Calculated properties

Compound & Space group & System & Functional & Remark & Result & lab value \\
\hline
chalcopyrite CuBS$_{2}$ & - & - & DD-r2SCANH with spin-orbit coupling & - & bandgap difference (lowest direct − fundamental, DD-r2SCANH) 0.00 eV & - \\
Tm$_{3}$InN(100) & No. 221 & - & RPBE & - & E$_{ad}$ of N using RPBE -2.93 eV & - \\
Nb$_{5}$GaSb$_{2}$(211) & No. 140 & - & DFT-r2SCAN & - & WF 3.84 eV & - \\
face-centered cubic nickel & - & - & DFT-PBEsol & - & mean atomic volume 10.4 A^3/atom & volume 10.94 Å³/atom (293 K, diffraction) \\
La2MgGeO6 & R-3 & - & DFT-r2SCAN & without LO-TO splitting & highest Γ-point phonon frequency 722 1/cm & - \\
La$_{2}$MgRh$_{4}$Ge$_{3}$ & No. 115 & - & DFT-r2SCAN & - & bulk modulus K 127 GPa & - \\
MgAl$_{2}$GeN$_{4}$ & No. 31 & - & r2SCAN+rVV10 & - & enthalpy of formation -1.23 eV atom⁻¹ & - \\
Ga$_{3}$Sb(NO$_{2}$)$_{4}$(NO$_{3}$)$_{16}$ & No. 82 & - & HSE06+D3 & - & calculated E$_{g}$ (with SOC) 3.00 eV; volumetric mass density 2.33 g/cm3; decomposition energy (negative if stable) 19 meV per atom & - \\
RbScSe$_{2}$ & No. 166 & As$_{\mathrm{Se}}$ & r2SCAN+rVV10, against HSE06's band edges & - & depth of the defect's deepest level from the nearer band edge 0.74 eV; E$_{A}$ − E$_{V}$ 0.74 eV & - \\
Y3GaO6 & Cmc21 & - & r2SCAN (on a learned potential's structures, which DFT didn't relax again where its forces were small, with any size correction from that potential's own relaxations) & - & diffusion barrier of interstitial copper along the most favourable path 0.622 eV & - \\
Sc$_{3}$AlO & No. 221 & - & r2SCAN+rVV10 & - & bulk modulus K 111 GPa & - \\
orthorhombic BWO & No. 29 & neutral V$_{\mathrm{O}}$ & DFT-r2SCAN & - & net magnetic moment of the vacancy supercell relative to the pristine supercell 0.00 Bohr magnetons & - \\
half-Heusler MgCuBi & No. 216 & - & DFT-r2SCAN & with spin-orbit coupling & decomposition energy (negative if stable) 44 meV per atom & - \\
BaCu$_{4}$As$_{2}$(10$\bar{1}$1) & No. 166 & - & DFT-PBEsol & - & surface energy σ 0.81 J/m^2 & - \\
MgCd$_{3}$S$_{4}$ & No. 215 & - & r2SCAN with spin-orbit coupling & - & Δ$_{SO}$ (r2SCAN+SOC) 0.052 eV; spin splitting at the top of the valence band with the r2SCAN meta-GGA 0.000 meV; CBM spin splitting (r2SCAN) 0.000 meV; coefficient of the k-linear term in the conduction-band-edge spin splitting calculated with r2SCAN 0.00 eV Å; r2SCAN Rashba fraction of the CBM spin texture 0.00 % & - \\
HgNO3 & P21 & - & DFT-HSE06 & - & calculated smallest direct band-gap energy E$_{g}$,dir 4.31 eV; calculated E$_{g}$ (with SOC) 4.30 eV & - \\